Computed values

crystal; symmetry; case; method; result; lab value
V2SnC MAX phase; P63/mmc; -; DFT-PBEsol; "ρ 7.33 g/cm3; formation energy with respect to competing phases -6 meV atom⁻¹; N(E_F) 0.74 per eV per atom"; -
Mg2ZnTe3; Cc; -; r2SCANh; V/N 31.9 A^3/atom; -
Sr2RhO3; Immm; -; DFT (r2SCAN); "ρ 6.02 g/cm3; formation energy with respect to competing phases 14 meV atom⁻¹; energy of cohesion 5.20 eV atom⁻¹"; -
SrIrAs2; Cmcm; -; r2SCAN, with independent particles; "film extinction coefficient at 248 nm 1.70; 248 nm refractive index (RI) of the film 2.23"; -
NbAs3O8; Pc; -; DFT (r2SCAN); magnetization M 0.00 μB/atom; -
HfS3; P21/m; -; r2SCAN+rVV10; heat of formation -1.39 eV atom⁻¹; -
Ca2Mn3O8; C2/m; -; r2SCAN+U; "thermal-conductivity-weighted median phonon mean free path Λ_50 at 300 K (Boltzmann transport, r2SCAN with Hubbard U) 65.3 nm; 4-phonon to total scattering rate ratio τ_4ph⁻¹/τ_tot⁻¹ for heat-carrying modes (phonon BTE, r2SCAN+U, 300 K) 3.0 %"; -
VAl2; I41/amd; -; Meep, on r2SCAN; "wire-grid polarizer extinction ratio at 248 nm 38.4 dB; wire-grid transmission for the passed polarisation at 248 nm 43 %"; -
Sc4GeSe3; I4/mmm; -; DFT (r2SCAN); V/N 20.5 A^3/atom; -
YScB4; P6/mmm; (10-11) surface; DFT (r2SCAN); work function φ 3.34 eV; -
CuAu-type InGaAs2; -; -; DFT (r2SCAN); "lattice thermal conductivity κ_a at 300 K from r2SCAN BTE calculations 22.15 W/m·K; b-axis lattice thermal conductivity at 300 K from the Boltzmann transport equation with r2SCAN 22.15 W/m·K; r2SCAN BTE lattice thermal conductivity along c at 300 K 19.31 W/m·K; thermal-conductivity-weighted median phonon mean free path at 300 K from r2SCAN BTE calculations 235.5 nm; average LTC at 300 K excluding isotope scattering, from r2SCAN Boltzmann transport calculations 21.31 W/m·K; Γ_4ph/Γ_total of heat-carrying phonons at 300 K (r2SCAN, BTE) 11.1 %"; In0.5Ga0.5As (alloy, F-43m): thermal conductivity 0.05 W/(cm K) (polycrystal, lattice part, minimum of the alloy series)
rock-salt burnt lime; -; -; r2SCANh; "optical dielectric constant 3.37; lowest optical phonon frequency at Γ 289 cm^-1; highest Γ-point phonon frequency including LO–TO splitting 575 cm^-1"; electronic permittivity 3.27